Calculations on Hf3TaC4 (No. 47) with r2SCAN yield an atomic volume of 12.1 Å³ per atom.

Calculations on MgZn2O3 (No. 139) (-0.8% (001) biaxial strain) with PBEsol yield an atomic volume of 9.6 Å³ per atom.

With PET-OMAD-S (machine-learned potential), we obtain for Ca3Zn2Ga (No. 123) (+1% (100) biaxial strain) an atomic volume of 23.8 Å³ per atom.

Calculations on NiPtPd8Bi2 (C2/m) with r2SCAN yield an atomic volume of 16.1 Å³ per atom.

Calculations on Pb3S4 (No. 55) with r²SCAN-L yield an atomic volume of 27.0 Å³ per atom.

Calculations on Cd3HgZn2Te6 (No. 8) (+3% (100) biaxial strain) with r2SCAN yield an atomic volume of 33.6 Å³ per atom.

With PBEsol, we obtain for ZrVAs (No. 69) an atomic volume of 16.2 Å³ per atom.

Calculations on Ni2AuIn2 (No. 156) with SG4 yield an atomic volume of 16.6 Å³ per atom.

With PET-OMat-S (machine-learned potential), we obtain for MgScZn4 (No. 47) an atomic volume of 17.4 Å³ per atom.

Calculations on Lu2TeS (R-3m) with r2SCAN yield an atomic volume of 23.1 Å³ per atom.

Calculations on Ba2AsP7 (No. 1) with PBEsol yield an atomic volume of 25.4 Å³ per atom.

Calculations on Y3Cu2 (No. 65) with PET-OMAD-S (machine-learned potential) yield an atomic volume of 23.1 Å³ per atom.

With optB88-vdW, we obtain for RhSn2 (No. 140) an atomic volume of 21.2 Å³ per atom. In experiments on RhSn2 (I4/mcm), the volume is 19.37 Å³/atom (diffraction).

Calculations on MgZnO2 (No. 160) (at 4 gigapascals) with PBEsol yield an atomic volume of 11.5 Å³ per atom.

Calculations on Tl3CO3F (No. 176) with r2SCAN yield an atomic volume of 18.4 Å³ per atom. In the lab, Tl3CO3F (P21/m) shows a volume of 18.27 Å³/atom (diffraction).

With HSE06, we obtain for Hg3CdSeTe3 (No. 25) an atomic volume of 33.8 Å³ per atom.

Calculations on Rh3Al (No. 127) with PBEsol yield an atomic volume of 13.5 Å³ per atom.

Calculations on Sr2PdLiN (No. 123) with PBEsol yield an atomic volume of 20.8 Å³ per atom.

Calculations on SrGaN (No. 129) with mBEEF yield an atomic volume of 19.2 Å³ per atom.

With rVV10, we obtain for C2N2 (oxalonitrile) (No. 61) an atomic volume of 16.0 Å³ per atom.

With r²SCAN+rVV10, we obtain for VS2 (vanadium(IV) sulfide) (No. 160) (-1.2% [1-100] uniaxial strain) an atomic volume of 17.5 Å³ per atom.

Calculations on Sr2CaAl (No. 99) with HSE06 yield an atomic volume of 40.2 Å³ per atom.

With MS1, we obtain for LaAg3Ga (No. 107) an atomic volume of 21.5 Å³ per atom.

With Stillinger-Weber (force field), we obtain for CdHg2S3 (No. 36) an atomic volume of 25.0 Å³ per atom.